How well do first-principles methods describe BaAl4 (I4/mmm)?

Formation energy. In the lab it is -28 kcal/mol, or -0.243 eV/atom (formation enthalpy, 298 K). Calculations give -0.247 eV/atom with DFT (PBEsol), -0.22 eV/atom with PET-OMAD-S (machine-learned potential), -0.28 eV/atom with r2SCAN meta-GGA, -0.241 eV/atom with PET-OMat-S (machine-learned potential), -0.241 eV/atom with MACE-MPA-0 (machine-learned potential), -0.269 eV/atom with DFT-LDA, -0.24 eV/atom with RPBE, -0.32 eV/atom with the RPA on formation and cohesion (on PBEsol's orbitals), -0.285 eV/atom with r2SCAN+rVV10, -0.34 eV/atom with the RPA on formation and cohesion (on r2SCAN's orbitals), -0.264 eV/atom with SevenNet-0 (machine-learned potential) and -0.249 eV/atom with DFT (PBE).

Lattice constant c. Experiment gives 11.16 Å (body-centred tetragonal), 11.25 Å (BaAl4 type), 11.17 Å (tetragonal) and 11.278 Å (body-centred tetragonal BaAl4 type). Calculations give 11.32 Å with DFT (PBE), 11.18 Å with DFT-LDA, 11.24 Å with DFT (PBEsol) and 11.33 Å with r2SCAN meta-GGA.

Lattice constant a. In the lab it is 4.54 Å (body-centred tetragonal) and 4.57 Å (Al4Ba type). Calculations give 4.477 Å with DFT-LDA, 4.58 Å with DFT (PBE), 4.559 Å with r2SCAN meta-GGA and 4.519 Å with DFT (PBEsol).